Computed values

Formula; Symmetry; System; Theory; Remark; Result; experiment
CsCl-type PdIn; -; -; PBE; -; "ρ 10.16 g cm⁻³; mean nearest-neighbor separation 2.864 Å; a-axis length 3.306 Å; mean distance between the palladium site and the 8 closest atoms 2.864 Å"; a = 3.246 Å (CsCl type)
SbGa4As5; #8; -; PBE; -; "ρ 5.201 g cm⁻³; mean nearest-neighbor separation 2.517 Å; a-axis length 7.007 Å; b lattice parameter 4.047 Å; c lattice constant 17.62 Å; β angle of the conventional unit cell 97.75 °"; -
Re4Se3Te5; P3m1; -; rev-vdW-DF2; -; "ρ 9.429 g cm⁻³; mean nearest-neighbor separation 2.618 Å; a-axis length 3.553 Å; c lattice constant 26.10 Å; mean distance between the rhenium site and the 6 closest atoms 2.639 Å"; -
HfCo2NiSi4; #6; -; r2SCAN; -; "ρ 7.557 g cm⁻³; mean nearest-neighbor separation 2.335 Å; a-axis length 4.699 Å; b lattice parameter 3.725 Å; c lattice constant 5.907 Å; β angle of the conventional unit cell 96.69 °"; -
MnCoAl2; #123; -; PBE; -; "ρ 5.704 g cm⁻³; mean nearest-neighbor separation 2.513 Å; a-axis length 4.124 Å; c lattice constant 2.872 Å; mean distance between the cobalt site and the 8 closest atoms 2.513 Å"; -
Sn3N4 (tin(IV) nitride); #220; -; PBE; -; "ρ 6.392 g cm⁻³; mean nearest-neighbor separation 2.076 Å; a-axis length 7.538 Å; mean distance between the tin site and the 4 closest atoms 2.076 Å"; Sn3N4 (γ, spinel, Fd-3m): density 7.42 g/cm³
W3ReS8; P-6m2; -; PBE+D3(BJ); -; "ρ 7.953 g cm⁻³; mean nearest-neighbor separation 2.404 Å; a-axis length 3.154 Å; c lattice constant 24.10 Å; mean distance between the tungsten site and the 6 closest atoms 2.408 Å"; -
PbSnO3 (lead metastannate); #38; -; PBE; -; "ρ 8.643 g cm⁻³; mean nearest-neighbor separation 2.127 Å; a-axis length 4.130 Å; b lattice parameter 5.868 Å; c lattice constant 5.929 Å; mean distance between the tin site and the 4 closest atoms 2.063 Å"; PbSnO3 (phase not stated): density 8.1 g/cm³
cubic perovskite europium titanium oxide; -; (110) biaxial strain, ε = +2.4%; PBEsol; -; "ρ 6.845 g cm⁻³; mean nearest-neighbor separation 2.104 Å; minimum first-shell distance around Ti 1.946 Å; longest Ti bond length in the first coordination shell 1.986 Å; strain perpendicular to the (110) plane -1.751 %"; unstrained EuTiO3 (perovskite type, Pm-3m): density 6.952 g/cm³ (X-ray cell volume)
KNaTa2Se6; #123; -; PBEsol; -; "ρ 5.841 g cm⁻³; mean nearest-neighbor separation 2.723 Å; a-axis length 5.036 Å; c lattice constant 10.06 Å; mean distance between the selenium site and the 2 closest atoms 2.517 Å"; -
LiAg4Sb2; R-3m; -; PBE; -; "ρ 7.769 g cm⁻³; mean nearest-neighbor separation 2.886 Å; a-axis length 4.755 Å; c lattice constant 22.34 Å; mean distance between the lithium site and the 14 closest atoms 3.277 Å"; -
AlMoCo6; #123; -; PBE; -; "ρ 8.723 g cm⁻³; mean nearest-neighbor separation 2.510 Å; a-axis length 3.594 Å; c lattice constant 7.023 Å; mean distance between the aluminum site and the 12 closest atoms 2.519 Å"; -
MnSbTe3; #12; -; rev-vdW-DF2; -; "ρ 6.381 g cm⁻³; mean nearest-neighbor separation 2.727 Å; a-axis length 7.313 Å; b lattice parameter 12.37 Å; c lattice constant 6.763 Å; β angle of the conventional unit cell 107.8 °"; -
Nb2CS MAX phase; -; -; PBEsol; -; "ρ 7.162 g cm⁻³; mean nearest-neighbor separation 2.288 Å; a-axis length 3.265 Å; c lattice constant 11.55 Å; mean distance between the niobium site and the 3 closest atoms 2.187 Å"; a = 3.278, c = 11.49 Å (powder XRD)
TiTa; #65; -; PBE; -; "ρ 10.74 g cm⁻³; mean nearest-neighbor separation 2.842 Å; a-axis length 3.286 Å; b lattice parameter 4.642 Å; c lattice constant 4.638 Å; mean distance between the tantalum site and the 8 closest atoms 2.843 Å"; -
AgInBi2; Immm; -; PBE; -; "ρ 9.290 g cm⁻³; mean nearest-neighbor separation 3.017 Å; a-axis length 3.622 Å; b lattice parameter 4.602 Å; c lattice constant 13.74 Å; mean distance between the bismuth site and the 12 closest atoms 3.607 Å"; -
Cd4S2SeTe; #156; P3m1 configuration, 30% heteroatomic pairs; PBEsol; -; "ρ 5.415 g cm⁻³; mean nearest-neighbor separation 2.574 Å; a-axis length 4.268 Å; c lattice constant 28.00 Å"; -
TiWVC2; #160; -; r2SCAN; -; "ρ 9.149 g cm⁻³; mean nearest-neighbor separation 2.094 Å; a-axis length 3.011 Å; c lattice constant 21.27 Å; mean distance between the vanadium site and the 6 closest atoms 2.113 Å"; -
chalcopyrite silver gallium diselenide; -; -; PBE; -; "ρ 5.407 g cm⁻³; mean nearest-neighbor separation 2.514 Å; a-axis length 6.048 Å; c lattice constant 11.27 Å; mean distance between the selenium site and the 4 closest atoms 2.564 Å"; density 5.84 g/cm³ (chalcopyrite, X-ray), a = 5.985, c = 10.9 Å (chalcopyrite, 298 K)
ScAlB2N4; #1; P1 configuration, 56% heteroatomic pairs; PBEsol; doubtful: the cells may differ in a second way, such as a distortion that only some of them made, so their differences needn't come from the stated change; "ρ 2.871 g cm⁻³; mean nearest-neighbor separation 1.578 Å; a-axis length 5.853 Å; b lattice parameter 7.240 Å; c lattice constant 7.286 Å"; -
Zr3Ta2Nb2N7; R3m; -; PBE; -; "ρ 9.618 g cm⁻³; mean nearest-neighbor separation 2.229 Å; a-axis length 3.184 Å; c lattice constant 54.25 Å; mean distance between the zirconium site and the 6 closest atoms 2.278 Å"; -
EuSn3; #123; -; PBEsol; -; "ρ 8.248 g cm⁻³; mean nearest-neighbor separation 3.305 Å; a-axis length 4.673 Å; c lattice constant 4.683 Å; mean distance between the europium site and the 12 closest atoms 3.307 Å"; -
LiAgGeO3; #25; -; PBE; -; "ρ 4.647 g cm⁻³; mean nearest-neighbor separation 1.870 Å; a-axis length 3.083 Å; b lattice parameter 10.68 Å; c lattice constant 5.110 Å; mean distance between the germanium site and the 3 closest atoms 1.784 Å"; -
CaAlMn2Bi4; Pmm2; -; PBEsol; -; "ρ 8.518 g cm⁻³; mean nearest-neighbor separation 2.883 Å; a-axis length 4.411 Å; b lattice parameter 4.411 Å; c lattice constant 10.15 Å"; -